Computed values

wolframite-type manganese molybdate / r2SCAN+U / volume per atom: 11.4 A^3/atom [measured: MnMoO4 (C2/m): volume = 14.23 Å³/atom (diffraction)]
rhombohedral scandium(III) sulfide in R3̄c / r2SCAN / volume per atom: 21.2 A^3/atom